Computed values

trigonal indium gallium aluminum phosphide InGaAlP₃ in P3m1, no. 156, (101̄0) in-plane biaxial strain of +2%, no out-of-plane cell relaxation
functional: DFT (PBEsol)
strain energy: 9.689 meV/atom
mean biaxial stress (tension positive): 3.468 GPa

orthorhombic vanadium titanium silicide VTiSi₂ in Cmmm, no. 65
functional: DFT (PBEsol)
atomic volume: 13.4 Å^3/atom

monoclinic hafnium tungsten oxide HfWO₄ in Pc, no. 7, [001], [010] shear strain component = +3.6%
functional: DFT (PBEsol)
average nearest-neighbor distance: 2.035 Å
smallest first-neighbour distance of hafnium: 2.027 Å
first-shell Hf bond distance (max.): 2.198 Å

monoclinic chromium fluoride Cr₂F₅ in C2/c, no. 15, ferromagnetic (001) sheets with alternating magnetization
functional: DFT (PBE)
atomic volume: 13.4 Å^3/atom
lab value: Cr2F5 (C2/c): volume = 12.87 Å³/atom (diffraction)

tetragonal Ta-Nb-Ga compound TaNbGa₆ in P4/mmm, no. 123
functional: r2SCAN meta-GGA
cell parameter a: 3.790 Å
length of lattice vector c: 8.690 Å
theoretical density: 9.211 g/cc
average nearest-neighbor distance: 2.680 Å
smallest first-neighbour distance of tantalum: 2.680 Å
first-shell Ta bond distance (max.): 2.879 Å

rhombohedral potassium yttrium sulfide KYS₂ in R3̄m, no. 166, external pressure of 2 GPa
functional: r2SCAN meta-GGA
theoretical E_g: 2.71 eV
lab value: KYS2 (R-3m): band gap = 4.01 eV (doped, band edge in photoluminescence excitation)

orthorhombic lutetium niobium oxide LuNbO₄ in Cmmm, no. 65
functional: SevenNet-0 (machine-learned potential)
lowest zone-centre optic mode frequency (negative when imaginary): -105.6 1/cm

monoclinic Cu-In compound Cu₇In₃ in C2, no. 5, uniaxial strain ε = -2% along [010]
functional: PW91
near-Fermi-level density of states (DOS, window half-width ≈ 0.2 eV): 0.268 states/eV per atom